Calculated properties

Q: What does DFT (r2SCAN) give for Zn substituting for Pt in Pt2Cu3 (C2/m) (1 in 12)?
A: The lattice constant a is 8.267 Å, the lattice constant b is 3.773 Å, the lattice constant c is 5.860 Å, the mean distance from the doped site to its 12 nearest neighbours is 2.629 Å and the change in volume per atom is -0.642 %.

Task: estimate the DFT (r2SCAN) result for a v_{V}^0 center in AgVF6 (C2/m, monoclinic) (cell size N_atoms = 32).
Answer: net spin moment of the cell 3.001 μB and largest spin moment on one atom 0.507 μB

Task: estimate the DFT-PBEsol result for a V_{Sn}^0 center (site 1 of 2) in ScCoSn4 (Fmmm, orthorhombic) (cell size N_atoms = 24).
Answer: density of states within about 0.4 eV of the Fermi level 0.608 states/eV per atom

Q: What does DFT (r2SCAN) give for HgSbAs (P3m1, trigonal)?
A: The density of states within about 0.2 eV of the Fermi level is 0.250 states/eV per atom and the mean Fermi velocity is 8.031 10⁵ m/s.

Task: estimate the DFT-PBEsol result for the (0 1 0) surface of Sr2IrGa2 (C2/m, monoclinic) (8.7 Å thick film).
Answer: mean distance to the nearest neighbour 2.716 Å, distance between the film's outermost nuclei 7.123 Å and shortest distance between two atoms 2.425 Å

Q: What does hybrid DFT (HSE06) give for the (1 1 0) surface of Fr2NaFeCl6 (Fm-3m, cubic) (11.0 Å thick film)?
A: The calculated band gap is 2.66 eV.

Q: What does MACE-MPA-0 (machine-learned potential) give for Co3Zn (P-6m2, hexagonal)?
A: The bulk modulus is 165 GPa.

Q: What does r²SCAN+rVV10 give for the (100) surface of beta-BiFeO3 (Pnma) (8.3 Å film) (remark: not the ground state)?
A: The surface energy is 0.97 J/m2.

Task: estimate the DFT-PBEsol result for Pd3Au2Al (Cmmm, orthorhombic).
Answer: volume 15.2 Å³/atom

Q: What does hybrid DFT (HSE06) give for a Pt_{Ru} center in skutterudite LaRu4As12 (1 in every 8 substituted) (remark: doubtful: it includes the strain energy of another functional's geometry)?
A: The substitution energy is -1.13 eV.

Q: What does hybrid DFT (HSE06) give for TiNb5Ta2C6 (Amm2, orthorhombic)?
A: The density of states within about 0.4 eV of the Fermi level is 0.346 states/eV per atom and the energy of mixing from Ti3TaC3 and Nb3TaC3 in the Cmcm structure is -6.273 meV/atom.

Task: estimate the DFT (r2SCAN) result for a V_{Ge}^0 center (site 3 of 3) in SnGe3Si6 (Imm2, orthorhombic) (cell size N_atoms = 30).
Answer: largest shift of a host atom 1.963 Å

Q: What does SevenNet-l3i5 (machine-learned potential) give for BaAl2O4 (Ama2, orthorhombic)?
A: The bulk modulus is 84 GPa.

Q: What does B1WC give for a Cd_{Tl} center in BaTl2S2 (R-3m, rhombohedral) (1 in every 14 substituted)?
A: The calculated gap between filled and empty levels is 0.839 eV, the net spin moment of the cell is 1 μB and the largest spin moment on one atom is 0.131 μB.

Task: estimate the DFT-PBEsol result for grattarolaite (Fe3PO7) (R3m, rhombohedral) (remark: not the ground state).
Answer: lattice constant a 8.044 Å and lattice constant c 6.923 Å
Measurements on it find a = 7.998, c = 6.854 Å (rhombohedral, non-centrosymmetric, single crystal, hexagonal setting, single-crystal X-ray diffraction).

Task: estimate the DFT (r2SCAN) result for the (0 1 0) surface of LaNi2Zn5 (Immm, orthorhombic) (10.8 Å thick film).
Answer: mean distance to the nearest neighbour 2.479 Å, distance between the film's outermost nuclei 9.539 Å and shortest distance between two atoms 2.362 Å

Task: estimate the HISS result for a (110)-oriented film of BaInTaO5 (with a thickness of about 11 Å, orientation given in the ordered crystal's own axes).
Answer: calculated smallest direct gap 5.052 eV

Task: estimate the vdW-DF-cx result for Nb3As2P (Imm2).
Answer: density of states within about 0.4 eV of the Fermi level 0.297 states/eV per atom

Task: estimate the DFT-PBEsol result for a Pt_{Ge} center in Sr2GeO4 (P2_1/c, monoclinic) (1 in every 4 substituted).
Answer: calculated widest gap near the Fermi level 1.978 eV and calculated gap between filled and empty levels 0.202 eV

Task: estimate the DFT-PBEsol result for a V_{In}^0 center (site 3 of 3) in In3Al2P4Sb (Cm, monoclinic) (30-atom supercell, referenced to the pure elements) (remark: doubtful).
Answer: defect formation energy 3.81 eV

Task: estimate the DFT-PBEsol result for a Se_{Te} center in UAsTe (P4/nmm, tetragonal) (1 in every 8 substituted).
Answer: lattice constant a 4.048 Å, lattice constant c 8.647 Å, mean distance from the doped site to its 5 nearest neighbours 3.022 Å and change in volume per atom -1.248 %

Task: estimate the DFT (r2SCAN) result for the (1 1 0) surface of AgCu5 (Amm2, orthorhombic) (5.5 Å thick film).
Answer: work function 4.47 eV

Task: estimate the hybrid DFT (HSE06) result for a Pt_{Ni} center in YbNi2Si2 (I4/mmm, tetragonal) (1 in every 10 substituted).
Answer: density of states within about 0.4 eV of the Fermi level 0.499 states/eV per atom

Q: What does LDA+U give for CoS2O6F2 (P-3, trigonal)?
A: The largest spin moment on one atom is 2.725 μB.

Task: estimate the DFT (r2SCAN) result for a V_{Pt}^0 center in IrPt3Sb8 (R-3, rhombohedral) (24-atom supercell, referenced to the pure elements).
Answer: defect formation energy 3.55 eV

Q: What does DFT (r2SCAN) give for the (1 1 0) surface of PtPd3P (C2/m, monoclinic) (10.6 Å thick film)?
A: The work function is 4.69 eV.

Q: What does DFT (r2SCAN) give for a sheet of CrPO5?
A: The largest spin moment on one atom is 0.872 μB.

Task: estimate the DFT (r2SCAN) result for the (11-20) surface of C40 VSi2 (P6422) (7.6 Å film).
Answer: work function 4.42 eV
In experiments on VSi2 (P6222), the work function is 3.2 eV (298 K).

Q: What does vdW-DF-cx give for a (101) film of CrAl4 (about 12 Å thick ({215} on the underlying tetragonal axes)) (remark: doubtful)?
A: The work function is 4.31 eV.

Task: estimate the hybrid DFT (HSE06) result for a V_{Na}^0 center in NaSr3TaO6 (R-3c, rhombohedral) (cell size N_atoms = 44).
Answer: calculated widest gap near the Fermi level 5.199 eV, calculated gap between filled and empty levels 0.000 eV, net spin moment of the cell 1 μB and largest spin moment on one atom 0.157 μB

Q: What does r²SCAN+D4 give for In4N2PAs (P3m1)?
A: The density of states within about 0.4 eV of the Fermi level is 0.083 states/eV per atom.

Q: What does HISS give for a neutral In vacancy (next to 1 Ge and 5 S) in In4GeS3 (I4/mmm) (32-atom cell)?
A: The density of states within about 0.4 eV of the Fermi level is 0.170 states/eV per atom.